DFT results

When Mg2ZnO3 (space group I4/mmm) is calculated with DFT-PBEsol, the elastic stiffness constant C13 is 112.4 GPa, the elastic stiffness constant C33 is 283.2 GPa, the elastic stiffness constant C44 is 121.0 GPa, the Poisson's ratio νH in the Hill approximation is 0.242, the longitudinal sound velocity vl (polycrystalline) is 8.063 km s⁻¹ and the transverse sound velocity vt of the polycrystalline aggregate is 4.704 km s⁻¹. Experimentally, PbTiO3 (perovskite, P4mm) at ambient pressure has a C44 of 65 GPa (300 K, Brillouin scattering) and a Poisson's ratio of 0.2 (ceramic, approximate). Experimentally, PbTiO3 (tetragonal, P4mm) at ambient pressure has a C13 of 70 GPa and a C33 of 66 GPa. We ran DFT-PBEsol on PbTiO3 (space group P4mm) (at 8 GPa) and found that its elastic stiffness constant C13 is 125.9 GPa, its elastic stiffness constant C33 is 208.9 GPa, its elastic stiffness constant C44 is 67.70 GPa, its Poisson's ratio νH in the Hill approximation is 0.307, its longitudinal sound velocity vl (polycrystalline) is 5.790 km s⁻¹ and its transverse sound velocity vt of the polycrystalline aggregate is 3.056 km s⁻¹. When intermetallic CdPt (space group P-6m2) is calculated with DFT-PBEsol, the elastic stiffness constant C13 is 138.0 GPa, the elastic stiffness constant C33 is 284.6 GPa, the elastic stiffness constant C44 is 52.84 GPa, the Poisson's ratio νH in the Hill approximation is 0.360, the longitudinal sound velocity vl (polycrystalline) is 3.935 km s⁻¹ and the transverse sound velocity vt of the polycrystalline aggregate is 1.841 km s⁻¹. We ran DFT-PBEsol on intermetallic Ru3Cu (space group P-6m2) and found that its elastic stiffness constant C13 is 159.4 GPa, its elastic stiffness constant C33 is 469.0 GPa, its elastic stiffness constant C44 is 98.60 GPa, its orientationally averaged unscreened plasma frequency is 6.646 eV, its unscreened plasma energy in the basal plane is 7.253 eV and its unscreened plasma frequency along c is 5.223 eV.